double perovskite NaLa2TaO6, under biaxial strain of -2.4% in the (010) plane, other dimensions fixed; SG4; computed smallest direct gap: 4.068 eV
F4 Lu1 S4 Sc3 (I4mm); HSE06; computed smallest direct gap: 1.740 eV
Al1 Cs1 H6 Na1 Rb1 (F-43m), under biaxial strain of +1% in the (001) plane, other dimensions fixed; r2SCAN; computed smallest direct gap: 3.096 eV
AgAlS2 (P3m1); HSE03; computed smallest direct gap: 2.728 eV; vs measured: AgAlS2 (I-42d): band gap 3.13 eV (single crystal, room-temperature gap)
Hf1 S3 (P21/m), [100] axis strained uniaxially by +1%; DD-RSH-CAM; computed smallest direct gap: 2.254 eV; vs measured: Hf1 S3 (monoclinic ZrSe3-type, P21/m): smallest direct gap 2.3 eV (nanostructure, UV-vis-NIR absorption)
Be1 S4 Se2 Zn5 (P3m1); r2SCAN; computed smallest direct gap: 2.379 eV
K1 Rb1 S1 Se1 (P3m1); MS2; computed smallest direct gap: 1.890 eV
Cs3 S2 Se2 Ta1 (Fmm2); MN12-SX; computed smallest direct gap: 3.093 eV
Mg1 Na1 Rb1 Se2 (I-4m2); RS-DDH; computed smallest direct gap: 3.645 eV
K1 N2 Ta1 (I-42d); DD-r2SCANH; computed smallest direct gap: 4.175 eV; vs measured: K1 N2 Ta1 (Pbca): band gap 2.5 eV (powder, diffuse reflectance)
Bi2 Sn1 Te4 (R-3m); LDA; computed smallest direct gap: 0.421 eV
O2 Te1 (C2); r2SCANh; computed smallest direct gap: 3.872 eV; vs measured: O2 Te1 (alpha-O2 Te1 (paratellurite), P41212): smallest direct gap 3.79 eV (powder, diffuse reflectance spectroscopy)
Al2 Se4 Zn1 (I-42m), (110)-plane biaxial strain: -1%; HSE06; computed smallest direct gap: 3.024 eV; energy relative to the unstrained cell: 1.580 meV/atom; mean in-plane stress, positive in tension: -1.067 GPa; vs measured: unstrained Al2 Se4 Zn1 (I-4): band gap 3.52 eV (13 K, optical energy gap)
Ca1 O2 Tl2 (R-3m); LDA; computed smallest direct gap: 1.671 eV
stannite-type Ag2ZnGeS4; HSE06; computed smallest direct gap: 1.787 eV; hole mass (harmonic mean over directions): 0.465 m_e; vs measured: band gap 2.5 eV (tetragonal)
C2 Pd1 Rb2 (P-3m1), with the lattice vectors of K2PdC2; GW (G0W0@HSE06); computed smallest direct gap: 3.007 eV; vs measured: unstrained C2 Pd1 Rb2 (P-3m1): smallest direct gap 2.77 eV (powder, diffuse reflectance)